Formula	Space group	Case	Method	Remark	Result	measured
Sn2SSeTe2	P3m1	-	revPBE	-	average DOS within approximately ±0.2 eV of the Fermi level 0.379 states/eV per atom	-
trigonal CuCo$_{5}$	No. 164	-	WC	-	average DOS within approximately ±0.2 eV of the Fermi level 1.065 states/eV per atom; spin polarisation in the vicinity of the Fermi level -68.92 %; max. atomic spin moment m$_{s}$ 1.696 μB	-
orthorhombic tin telluride (SnTe)	No. 62	-	DFT-LDA	-	average DOS within approximately ±0.2 eV of the Fermi level 0.038 states/eV per atom; G$_{VRH}$ 18.39 GPa; VRH-averaged elastic modulus E 46.17 GPa; Poisson's ratio (Hill) 0.255	SnTe (Fm-3m): shear modulus = 20.8 GPa (isotropic average of measured elastic constants), Young's modulus = 51.2 GPa (ultrasonic pulse echo), Poisson's ratio = 0.3 (ultrasonic pulse echo)
beta-tin-type InSb	I-4m2	-	DFT (r2SCAN)	-	average DOS within approximately ±0.2 eV of the Fermi level 0.385 states/eV per atom; avg. Fermi velocity v$_{F}$ 12.55 10⁵ m/s	-
SiPb	I-4m2	on the lattice of SiSn	DFT (PBEsol)	-	average DOS within approximately ±0.2 eV of the Fermi level 0.422 states/eV per atom; avg. Fermi velocity v$_{F}$ 12.62 10⁵ m/s	-
tetragonal AgNb	No. 129	+1% equibiaxial strain in (001), other strain components zero	MS2	-	average DOS within approximately ±0.2 eV of the Fermi level 0.758 states/eV per atom; avg. Fermi velocity v$_{F}$ 4.102 10⁵ m/s	-
trigonal GeSiCSn	No. 156	uniaxial [11$\bar{2}$0] strain of -2.4%, laterally clamped	DFT (PBE)	-	average DOS within approximately ±0.2 eV of the Fermi level 0.077 states/eV per atom; strain-induced change in total energy 6.548 meV/atom; longitudinal stress in uniaxial tension (+) or compression (−) -4.468 GPa	-
B2 GaCo	No. 221	(110) biaxial strain, ε = +2%	DFT (PBE)	-	average DOS within approximately ±0.2 eV of the Fermi level 0.644 states/eV per atom; avg. Fermi velocity v$_{F}$ 2.651 10⁵ m/s; strain-induced change in total energy 8.468 meV/atom; average in-plane stress (tensile positive) 5.583 GPa	-
orthorhombic Al$_{4}$NiPt$_{2}$Co	No. 38	(001) biaxial strain, ε = +4.5%	DFT (PBEsol)	-	average DOS within approximately ±0.2 eV of the Fermi level 0.579 states/eV per atom; strain-induced change in total energy 42.50 meV/atom; average in-plane stress (tensile positive) 11.05 GPa	-
orthorhombic CuAsF$_{4}$	No. 65	under an applied pressure of 8 GPa	DFT (PBE)	doubtful	average DOS within approximately ±0.2 eV of the Fermi level 0.447 states/eV per atom	-
Zr2Ti3N5	C2/m	at 1.5 GPa	DFT (r2SCAN)	-	average DOS within approximately ±0.2 eV of the Fermi level 0.401 states/eV per atom	-
trigonal VZrHfO$_{6}$	No. 156	-	DFT (PBE)	-	average DOS within approximately ±0.2 eV of the Fermi level 0.306 states/eV per atom; spin polarisation in the vicinity of the Fermi level 100 %; max. atomic spin moment m$_{s}$ 1.046 μB	-
Ti2Sn2S7Se	-	sheet	DFT-LDA	-	average DOS within approximately ±0.2 eV of the Fermi level 0.165 states/eV per atom	-
orthorhombic ReVTa	No. 74	+2% uniaxial deformation along [001]	DFT (r2SCAN)	-	average DOS within approximately ±0.2 eV of the Fermi level 0.804 states/eV per atom	-
PbTiSe$_{2}$Te$_{2}$	-	2D sheet	MS2	-	average DOS within approximately ±0.2 eV of the Fermi level 0.495 states/eV per atom	-
orthorhombic SnIn$_{3}$Au$_{4}$	No. 25	(010) biaxial strain, ε = +3%	WC	doubtful: the k-mesh, or the interpolation on it, may be too coarse	average DOS within approximately ±0.2 eV of the Fermi level 0.331 states/eV per atom	-